Computed values

We ran LAK on rock-salt LaS (Fm-3m) and found that its V/N is 26.6 Å³/atom. When it is measured, the volume is 25.08 Å³/atom (diffraction).

When Ca2MgSi2O7 (P-421m) is calculated with revPBE+D3, the V/N is 12.8 Å³/atom. Experimentally, it has a volume of 12.81 Å³/atom (300 K, diffraction).

We ran PBE on orthorhombic CrOCl (Pmmn, orthorhombic) and found that its V/N is 18.2 Å³/atom.

We ran optB88-vdW on CsCdAuS2 (Cmme) and found that its V/N is 28.4 Å³/atom. When it is measured, the volume is 27.93 Å³/atom (diffraction).

We ran OFR2 on AgBiP2Se6 (R-3) and found that its V/N is 25.6 Å³/atom. In the lab, it shows a volume of 25.30 Å³/atom (293 K, diffraction).

We ran PBEsol on tetragonal CoGa$_{3}$ (P4$_{2}$/mnm, tetragonal) and found that its V/N is 15.1 Å³/atom. Experiment gives it a volume of 15.64 Å³/atom (diffraction).

We ran HSE06 on antifluorite Be$_{2}$C and found that its V/N is 6.7 Å³/atom. In experiments on it, the volume is 6.77 Å³/atom (diffraction).

We ran PBE on monoclinic TaNi$_{3}$ (P2$_{1}$/m, monoclinic) and found that its V/N is 12.4 Å³/atom. As measured, TaNi3 (Pmmn) has a volume of 12.22 Å³/atom (diffraction).

We ran PET-OMat (a learned potential that was trained on PBE), at its own relaxed structure and not DFT's on beta-K$_{3}$AlF$_{6}$ (I4/m, tetragonal) and found that its V/N is 16.0 Å³/atom.

We ran PBE on monoclinic Re$_{4}$Si$_{7}$ (Cm, monoclinic) and found that its V/N is 13.9 Å³/atom.

We ran PBE+D3 on monoclinic Sm$_{2}$Mn$_{3}$Sb$_{4}$S$_{12}$ (C2/m, monoclinic) (remark: D3 may have made this false) and found that its V/N is 20.8 Å³/atom. As measured, it has a volume of 22.05 Å³/atom (293 K, diffraction).

When orthorhombic Ba$_{2}$In$_{2}$Se$_{5}$ (Pbca, orthorhombic) is calculated with LDA, the V/N is 28.9 Å³/atom. Experiment gives Ba2In2Se5 (Pbca) a volume of 30.57 Å³/atom (diffraction).

When K2Hg3Sn2S8 (Aea2) is calculated with vdW-DF-cx, the V/N is 27.1 Å³/atom. As measured, it has a volume of 27.20 Å³/atom (293 K, diffraction).

We ran revPBE+D3 on zircon-type ZrSiO$_{4}$ and found that its V/N is 11.0 Å³/atom. Experiment gives it a volume of 10.97 Å³/atom (diffraction).

When triclinic TlSbS$_{2}$ is calculated with HSEsol, the V/N is 26.3 Å³/atom. Measurements on it find a volume of 26.66 Å³/atom (diffraction).

We ran BLYP on Heusler Ni$_{2}$TiGa (Fm-3m, cubic) and found that its V/N is 13.3 Å³/atom. Measurements on it find a volume of 12.71 Å³/atom (diffraction).